HSE06 predicts that Au6CuAgSn6 (space group R3) has a volume of 22.9 Å³ per atom.
PBEsol predicts that Cd2HgS3 (space group Cmc2_1) has a volume of 24.9 Å³ per atom.
HSE12s gives Zr3C2 (space group Immm) a volume of 15.5 Å³ per atom.
r2SCAN gives CoNiCu3 (space group Imm2) a volume of 11.2 Å³ per atom.
mBEEF gives IrIn2 (space group I4/mcm) a volume of 19.8 Å³ per atom.
MACE-MPA-0 (machine-learned potential) gives CoNiCu (space group P4mm) a volume of 11.3 Å³ per atom.
PET-OMat-S (machine-learned potential) gives TaNbGe4 (space group C2/m) a volume of 16.6 Å³ per atom.
LDA+U gives copper indium diselenide (space group I-42m) a volume of 24.2 Å³ per atom. In experiments on CuInSe2 (I-42d), the volume is 24.29 Å³/atom (diffraction).
r2SCAN gives Sr4Cd2BiSb3 (space group Cm) a volume of 34.5 Å³ per atom.
r2SCAN gives IrPt2Sn4 (space group R-3m) a volume of 21.0 Å³ per atom.
r2SCAN+rVV10 gives Zr2CoGa (space group P2_1/m) a volume of 17.8 Å³ per atom.
PBEsol gives SnGeSiC7 (space group Cm) a volume of 9.5 Å³ per atom.
PET-MAD-S 1.6 (machine-learned potential) gives palladium(II) selenide (space group R3m) a volume of 19.5 Å³ per atom. Experiment gives PdSe (P42/mbc) a volume of 19.50 Å³/atom (153 K, diffraction).
OFR2 predicts that Nb2Cr3Mo (space group R-3m) has a volume of 14.3 Å³ per atom.
PBEsol gives BaZnIn3 (space group I4mm) a volume of 26.4 Å³ per atom.
PBEsol predicts that SrRhCoAs2 (space group I-4m2) has a volume of 18.4 Å³ per atom.
r2SCAN gives Nb2VWC3 (space group R3m) a volume of 11.6 Å³ per atom.
PET-MAD-S 1.6 (machine-learned potential) gives Ba2Te2Se3S (space group Amm2) a volume of 31.0 Å³ per atom.
PBEsol predicts that BaSrCa6Se8 (space group Imm2) has a volume of 27.4 Å³ per atom.
PET-OMAD-S (machine-learned potential) predicts that Li2RhAl (space group F-43m) has a volume of 13.0 Å³ per atom. As measured, Li2RhAl (F-43m) has a volume of 13.57 Å³/atom (diffraction).
PET-OMAD-S (machine-learned potential) gives Sc2Au4ZnGa (space group R-3m) a volume of 17.1 Å³ per atom.
PBEsol predicts that La3AgAu (space group Cmcm) has a volume of 27.1 Å³ per atom.
PET-OMat-S (machine-learned potential) predicts that Nb3MoIr6Co6 (space group Imm2) has a volume of 13.7 Å³ per atom.
HSE06 gives Ba2PbCaSe3S (space group P1) a volume of 31.2 Å³ per atom.